| formula | space group | case | theory | result | expt. |
|---|---|---|---|---|---|
| SrCr4N4 | I4/m | (110) surface | r²SCAN | γ$_{surf}$ 1.3 J m-2 | - |
| AsC$_{4}$HfTa$_{4}$ | P6$_{3}$/mmc | - | r²SCAN | net magnetization 0.0 μB/atom | - |
| CaRuSb$_{2}$Te$_{6}$ | P$\bar{1}$ | - | r²SCAN | net magnetization 0.0 μB/atom | - |
| Fe5SiB2 | I4/mcm | - | r²SCAN | maximum on-site magnetic moment 2.57 μ_B; saturation magnetization 1.66 T; abs(P(E$_{F}$)) 38 %; energy of the lowest non-ferromagnetic order relative to the ferromagnetic state 32 meV per magnetic atom | saturation moment per atom = 1.133 μB (tetragonal Cr5B3 type, ceramic, 5 K, SQUID magnetometry) |
| Nb$_{2}$O$_{5}$Sn$_{2}$ | P$\bar{1}$ | - | r2SCAN+rVV10 | density 5.83 g cm⁻³; formation energy with respect to competing phases 68 meV per atom; cohesive energy per atom 6.07 eV atom⁻¹; electronic DOS g(E$_{F}$) 0.07 per eV per atom | - |
| BaGeO$_{2}$ | P$\bar{1}$ | - | r²SCAN | heat of formation -2.3 eV atom⁻¹ | - |
| potassium ferrite (KFeO$_{2}$) | I$\bar{4}$2d | - | r2SCAN+U | calculated E$_{g}$^dir 3.54 eV | - |
| Al$_{2}$BeN$_{4}$Si | I$\bar{4}$2m | - | derived from diffusion Monte Carlo on cohesion (with LDA's fixed nodes) and from the RPA on formation and cohesion (on r2SCAN's orbitals) | RPA underestimation of the cohesive energy 0.23 eV atom⁻¹ | - |
| YMnB2 | Pnma | - | r²SCAN | net magnetization 0.0 μB/atom | - |
| vanadium monosulfide (VS) | P6$_{3}$/mmc | - | HSE06 | calculated energy band gap 2.7 eV | - |
| Cr$_{2}$InNb$_{3}$ | Pm | - | r²SCAN | volume per atom 17 Å³/atom | - |
| lithium iodide (LiI) | P6$_{3}$mc | (10$\bar{1}$0)-oriented surface | r²SCAN | γ$_{surf}$ 0.1 J m-2 | - |
| BeI$_{4}$Sr | I4$_{1}$/a | - | HSE06 | calculated E$_{g}$^dir 4.23 eV | - |
| Ag$_{2}$BaS$_{4}$Si | I$\bar{4}$2m | - | r2SCAN+rVV10 | net magnetization 0.0 μB/atom | - |
| ($\bar{1}$21) GaNi$_{5}$Ti$_{6}$ surface | P$\bar{1}$ | - | r²SCAN | WF 4.2 eV | - |
| Fe2ZrO5 | C2/c | - | r²SCAN | volume per atom 11 Å³/atom | - |
| Cu$_{5}$Sb$_{3}$Th | P2$_{1}$/m | - | r2SCAN+rVV10 | heat of formation -0.2 eV atom⁻¹ | - |
| As$_{3}$Co$_{2}$Nb | P2$_{1}$/c | - | r2SCAN+rVV10 | maximum on-site magnetic moment 1.28 μ_B; saturation magnetization 0.00 T; abs(P(E$_{F}$)) 0.00 %; energy of the lowest non-ferromagnetic order relative to the ferromagnetic state -17 meV per magnetic atom | - |
| Mn3PtGa2 | P-6m2 | (10-12) surface | r²SCAN | γ$_{surf}$ 1.3 J m-2 | - |
| GaGeO$_{2}$ | C2/m | spin-unpolarized | r2SCAN+rVV10 | volume per atom 15 Å³/atom | - |
| AlSiNSeF2 | Pm | - | r2SCAN+rVV10 | density 3.40 g cm⁻³; formation energy with respect to competing phases 112 meV per atom; cohesive energy per atom 5.19 eV atom⁻¹ | - |
| CdSe$_{4}$Ti$_{2}$ | C2/m | - | r²SCAN | density 5.52 g cm⁻³; formation energy with respect to competing phases 80 meV per atom; cohesive energy per atom 4.04 eV atom⁻¹; electronic DOS g(E$_{F}$) 0.25 per eV per atom | - |
| Pt$_{3}$SiY$_{2}$ | P$\bar{1}$ | - | r²SCAN | heat of formation -1.3 eV atom⁻¹ | - |
| AlFe$_{2}$Ir$_{4}$Mg | I4$_{1}$/amd | - | r²SCAN | heat of formation -0.5 eV atom⁻¹ | - |
| AgHfO$_{5}$V | P$\bar{3}$ | spin-unpolarized | r2SCAN+U | density 5.28 g cm⁻³ | - |
| Ni$_{4}$SiSr | Cccm | - | r²SCAN | heat of formation -0.3 eV atom⁻¹ | - |
| (010) AsCo$_{2}$Ni surface | Cmcm | - | r²SCAN | γ$_{surf}$ 0.8 J m-2 | - |
| chlorate of potash (KClO$_{3}$) | P$\bar{6}$ | - | a fit to the RPA's screening (on r2SCAN's bands) | range-separation parameter μ 1.31 Å⁻¹ | - |
| (110) Mn$_{2}$O$_{6}$Rh surface | P4$_{2}$/mnm | - | r²SCAN | γ$_{surf}$ 1.3 J m-2 | - |
| Gd2NbO5 | P21/c | - | r²SCAN | volume per atom 14 Å³/atom | - |
| LiSn2As2 | P-3m1 | - | rev-vdW-DF2 | density 5.25 g cm⁻³; formation energy with respect to competing phases 31 meV per atom; electronic DOS g(E$_{F}$) 0.33 per eV per atom | - |
| NaO$_{6}$RuSnSr | P2$_{1}$ | - | HSE06 | heat of formation -1.7 eV atom⁻¹ | - |